Calculated properties

- Cd2SnZnO4 [P4mm]: GGA-PBE calculated band gap 0.00 eV
- Cr2AlVSe6 [R3], on the lattice of Cr2AlNbSe6: GGA-PBEsol mean distance to the nearest neighbour 2.507 Å, mean distance from the V site to its 8 nearest neighbours 2.624 Å
- Nb3WNi4Si4 [Pm], -0.8% equibiaxial strain in (001): DFT-LDA volume 12.7 Å³/atom
- ordered Cd0.5Hg0.5CaS2 [P3m1]: GGA-PBE (remark: without LO-TO splitting) highest zone-center phonon 313 cm-1
- Cs4SnPCl3 [P-6m2]: GGA-PBE formation energy -1.23 eV/atom
- ordered AlAs0.5Sb0.5 [P3m1], +1% uniaxial strain parallel to [1-100]: PBEsol0 calculated smallest direct gap 1.679 eV
- HfWN2 [P-6m2]: r²SCAN density of states within about 0.2 eV of the Fermi level 0.218 states/eV per atom, mean Fermi velocity 2.735 10⁵ m/s
- ordered Mg0.5Zn0.5O [P-4m2], +2.4% equibiaxial strain in (001): optB88-vdW electron effective mass 0.26 m_e
- Bi3SbTe6 [R3m], biaxially strained by +2% in the (0001) plane, cell otherwise fixed: PBE+D3(BJ) energy relative to the unstrained cell 7.444 meV/atom, mean in-plane stress, positive in tension 1.734 GPa
- ordered AlP0.5As0.5 [R3m]: GGA-PBE (remark: doubtful: it includes the strain energy of another functional's geometry) formation energy -0.55 eV/atom
- Cr3Pb [Pm-3n]: WC (remark: doubtful) density of states within about 0.2 eV of the Fermi level 1.059 states/eV per atom
- Ni6TlAlN2 [P4/mmm]: GGA-PBEsol volume 10.9 Å³/atom
- TiS [P-6m2], -2% uniaxial strain along [0001]: PET-OMAD-S (machine-learned potential) lowest optical phonon at the zone centre (negative if imaginary) 374.8 cm⁻¹
- NiSi (nickel monosilicide) [P4/mmm]: GGA-PBE volume 11.4 Å³/atom [measured: NiSi (Pnma): volume 12.10 Å³/atom (diffraction)]
- ThV2H2 [P6/mmm]: optB86b-vdW density of states within about 0.2 eV of the Fermi level 0.989 states/eV per atom
- ordered Ta0.75Nb0.25N [C2], under +3.38% shear between [010] and [100]: rev-vdW-DF2 (remark: doubtful) electron effective mass 0.64 m_e
- tetragonal hafnium(IV) oxide: PET-OMat-S (machine-learned potential) volume 11.2 Å³/atom [measured: HfO2 (P21/c): volume 11.53 Å³/atom (diffraction)]
- TiWO5 [I4mm], at 4 GPa: GGA-PBEsol calculated smallest direct gap 0.780 eV
- TaVO5 [Pm]: GGA-PBEsol formation energy -2.54 eV/atom
- ordered Al0.25In0.75As [P-43m]: r²SCAN calculated band gap 0.47 eV
- Mg4Sb2O [I4/mmm]: SevenNet-l3i5 (machine-learned potential) bulk modulus 66 GPa
- ordered MoSSe0.5Te0.5 [P3m1], -3% equibiaxial strain in (0001): PBE+D3(BJ) strain normal to the (0001) plane 1.187 %
- Nb5C6 [P63/mcm]: SevenNet-l3i5 (machine-learned potential) (remark: without LO-TO splitting) highest zone-center phonon 725 cm-1
- ordered Si0.125Ge0.875 [P-43m], biaxially strained by +1.6% in the (111) plane, cell otherwise fixed: DFT-LDA energy relative to the unstrained cell 6.561 meV/atom, mean in-plane stress, positive in tension 2.940 GPa